Calculated properties

[LDA] TaS2, two-dimensional structure, double layer, interlayer rotation 180°, S–S eclipsed across the interface: calculated bandgap = 0.00 eV
[LC-ωPBE] orthorhombic MgGeSbAs (I2_12_12_1), SL with (m, n) = (1, 1): calculated bandgap = 5.05 eV
[HSE06] LaZrP2 (R-3m): calculated bandgap = 0.00 eV
[HSE06] Ag2Sb2TeSe (Pmc21), 1 + 1 superlattice (remark: doubtful): calculated bandgap = 0.43 eV
[r2SCAN] Hf2GaB (R3m): calculated bandgap = 0.00 eV
[HSEsol] ZrSeHI, two-dimensional structure, bilayer, one layer rotated by 180°, Se directly above H: calculated bandgap = 0.92 eV
[LDA] monoclinic ordered SnBiTe1.5Se1.5 (Pm), SL with (m, n) = (1, 1): calculated bandgap = 0.00 eV
[PBEsol] trigonal Sr2AgHgBi2 (P3m1), SL with (m, n) = (2, 2): calculated bandgap = 0.00 eV
[sX-LDA] Te2As2S, two-dimensional structure, 2L, parallel, top-layer Te over bottom-layer As: calculated bandgap = 1.00 eV
[WC] tetragonal ordered NiPdGe0.5Si0.5 (P4mm), SL with (m, n) = (1, 1): calculated bandgap = 0.00 eV
[HSE06] hexagonal Ti2AlO (P6_3/mmc): calculated bandgap = 0.00 eV
[revM11] monoclinic ordered Mg0.5Zn0.25Cd0.25S0.25Se0.75 (Cm), SL with (m, n) = (2, 2) (remark: doubtful: differences from other cells or methods may come from unequal k-meshes, smearings or other settings): calculated bandgap = 8.86 eV
[HSE06] LuGe (Cmcm): calculated bandgap = 0.00 eV
[WC] tetragonal TiCo2Pt (P4/mmm): calculated bandgap = 0.00 eV
[PBE0] In2GaAlSb2As2 (Cm), 2 + 2 superlattice: calculated bandgap = 1.19 eV
[HSE12] chalcopyrite ZnSnAs2 (I-42d): calculated bandgap = 0.96 eV [expt.: band gap 0.7 eV (polycrystal, thermal gap from Arrhenius slope of high-temperature conductivity)]
[MN12-SX] Pb2CdHgS3Se (R3m), 1 + 1 superlattice: calculated bandgap = 1.16 eV
[HISS+SOC] monoclinic ZrSnS2Se2 (Cm) (remark: doubtful): calculated bandgap = 0.57 eV
[PBEsol] orthorhombic RuWCo2 (Pmm2), SL with (m, n) = (1, 1): calculated bandgap = 0.00 eV
[HSE06] orthorhombic Hf4Co2NiPd (Pmm2), SL with (m, n) = (1, 1): calculated bandgap = 0.00 eV
[HSE06] cubic HfNi4Ag (F-43m): calculated bandgap = 0.00 eV
[PBEsol] orthorhombic TiCoB3 (Cmcm): calculated bandgap = 0.00 eV
[HSE06] tetragonal ordered Mg0.5Cd0.5Se (P4/mmm): calculated bandgap = 0.41 eV
[HISS] YAgGe (P63/mmc): calculated bandgap = 0.00 eV